Al5Sb4As (No. 82) | GW (G0W0 from PBE) | computed E_g^dir: 2.200 eV
TaTe4 (P4/mcc) | DFT-PBEsol | cell volume per atom: 28.8 Å3/atom; vs experimental value: TaTe4 (P4cc): volume = 28.89 Å³/atom (diffraction)